According to PET-OMat-S (machine-learned potential), TiNb2MoCo8 (P-4m2) (-1% biaxial strain in the (100) plane) has a mean atomic volume of 12 Å³/atom.
At the PET-OMAD-S (machine-learned potential) level, Ge1 Si7 Sn4 (Pm, monoclinic) shows a mean atomic volume of 24 Å³/atom.
According to DFT (PBEsol), C7 Ge1 Si7 Sn1 (P3m1, trigonal) (under uniaxial strain of +0.5% in the [0001] direction) has a mean strain normal to the load axis of -0.069 %.
At the r2SCAN meta-GGA level, cubic KSnI3 shows a mean atomic volume of 47 Å³/atom.
At the DFT (PBE) level, Cr1 N3 Ti2 (C2/c, monoclinic) shows a magnetic moment per atom of 0.3 μ_B/atom.
At the DFT (PBEsol) level, Hf1 Mo2 W2 Zr1 (Imm2, orthorhombic) shows a lattice parameter along the a axis of 5.306 Å, a cell parameter along the b axis of 5.356 Å, a cell parameter along the c axis of 7.538 Å, a density of 12.86 g/cm³ and a mean NN distance of 2.812 Å.
According to DFT (PBEsol), In2S3 (Cc) has a mean atomic volume of 25 Å³/atom. Experimentally, In2S3 (R-3c) has a volume of 21.83 Å³/atom (diffraction).
According to PW91, B11 TiAg (P4/nmm) has a DOS near EF (about ±0.2 eV) of 0.469 states/eV per atom.
At the PBEsol+D3 level, a 2D sheet of Bi2 Br2 Cl1 I3 (remark: doubtful) shows a CBM depth below vacuum of 3.8 eV.
According to PET-OMat-S (machine-learned potential), ordered Ge0.75Si0.25 (P3m1, trigonal) (shear strain of +2.25% between the [0001] and [11-20] directions) (remark: without LO-TO splitting) has a highest Γ-point phonon frequency of 381 cm⁻¹.
At the PET-OMat-S (machine-learned potential) level, Li4 Nb1 O4 (I4/m, tetragonal) (+3% biaxial strain in (001), no Poisson relaxation) shows an E(ε) − E(0) of 10.34 meV per atom and a ⟨σ∥⟩ (tension positive) of 4.748 GPa.
According to rigid-ion Morse (force field), O6 Si2 Ti1 (C2, monoclinic) ((001) plane strained biaxially by -1%) has a mean atomic volume of 14 Å³/atom.
At the DFT (PBE) level, Pb1 S2 Ta1 (P63/mmc, hexagonal) ((0001) plane strained biaxially by -1.6%) shows a lattice parameter along the a axis of 3.318 Å, a cell parameter along the c axis of 18.09 Å, a density of 8.708 g/cm³, a mean NN distance of 2.595 Å, a shortest bond length from S to its first coordination sphere of 2.475 Å and a longest S bond length in the first coordination shell of 2.475 Å. Measurements on unstrained Pb1 S2 Ta1 (hexagonal, P63/mmc) find a = 3.3 Å.
At the DFT (PBE) level, C1 Co2 V4 (Fd-3m, cubic) shows a mean atomic volume of 11 Å³/atom.
According to PET-OMat-S (machine-learned potential), S1 Zn1 (P63mc, hexagonal) (initial space group P63mc) has a mean atomic volume of 20 Å³/atom. Experiment gives S1 Zn1 (P63mc) a volume of 19.78 Å³/atom (16-layer polytype, diffraction).
According to rVV10, Au1 In1 S1 (Pma2, orthorhombic) has a ΔHf of -0.1 eV atom⁻¹.
At the DFT (PBE) level, La3ScO4Cl4 (I4mm) (remark: doubtful) shows a harmonic average of the effective mass of holes over crystal directions of 1.035 m₀.
According to SCAN, Mn1 S2 (Pnnm, orthorhombic) has a DOS near EF (about ±0.2 eV) of 0.207 states/eV per atom and a maximum local spin moment of 1.381 μ_B. Measurements on Mn1 S2 (Pa-3) find an ordered moment of 5 μB (for Mn, 4.2 K).
At the rVV10 level, Fe2 Mn1 Sn1 (P4/mmm, tetragonal) shows a calculated energy band gap of 0.0 eV.
At the DFT (PBEsol) level, Ni3 Ru3 Sc1 Zr1 (P-4m2, tetragonal) (at p = 7.5 GPa) shows a DOS near EF (about ±0.2 eV) of 0.980 states/eV per atom.
According to DFT (PBEsol), Be1 S4 Zn3 (P3m1, trigonal) has a static dielectric constant κ of 9.
According to DFT (PBEsol), Al4 Ir2 Ni1 Pt1 (Pm, monoclinic) (in the Ir2PtNiSi4 lattice) has a DOS near EF (about ±0.2 eV) of 0.430 states/eV per atom.
At the DFT (PBE) level, Fe2 Mn1 Ni9 (P-3m1, trigonal) shows a DOS near EF (about ±0.4 eV) of 0.776 states/eV per atom, a spin polarisation near the Fermi level of -38.21 % and a maximum local spin moment of 3.121 μ_B.
According to DFT (PBE), cubic perovskite BaNbO3 (Pm-3m) (+1.5% uniaxial strain along [110]) has a DOS near EF (about ±0.2 eV) of 0.260 states/eV per atom, an E(ε) − E(0) of 2.087 meV per atom and a stress along the uniaxial loading direction (positive for tension) of 3.156 GPa.
At the HSE06 hybrid DFT level, O6 Si2 Zr1 (C222, orthorhombic) shows a calculated energy band gap of 6.7 eV.
At the MACE-MPA-0 (machine-learned potential) level, C5 Hf2 Mo1 Nb2 (R-3m, rhombohedral) shows a GH of 175.6 GPa, a VRH-averaged elastic modulus E of 440.9 GPa, an elastic stiffness constant C11 of 510.1 GPa, an elastic stiffness constant C12 of 173.4 GPa, an elastic stiffness constant C13 of 206.3 GPa and an elastic stiffness constant C33 of 518.4 GPa.
According to DFT-LDA, tetragonal MgF2 has a static dielectric constant κ of 5. Measurements on it find a static permittivity of 5 (bulk value).
At the LAK level, Hf2TiN3 (C2/m) shows a DOS near EF (about ±0.4 eV) of 0.333 states/eV per atom.
According to rev-vdW-DF2, ordered SnS0.5Se0.5 (Pmn21, orthorhombic) ((010) plane strained biaxially by -3%) has an E(ε) − E(0) of 13.89 meV per atom and a ⟨σ∥⟩ (tension positive) of -2.962 GPa.
According to DFT (PBEsol), Ge1 N4 O2 Si2 Ti1 (P1, triclinic) (under uniaxial strain of +1.2% in the [010] direction) has a longest O bond length in the first coordination shell of 1.801 Å and a mean strain normal to the load axis of -0.378 %.
According to GLLB-SC, a 2D sheet of Se1 Sn1 (+2% in-plane biaxial strain) (remark: doubtful) has an electron band mass of 0.17 m₀.
According to DFT (PBEsol), ReO3-type WO3 ((001) plane strained biaxially by +0.75%) has a lowest zone-centre optic mode frequency (negative when imaginary) of -312.6 cm⁻¹.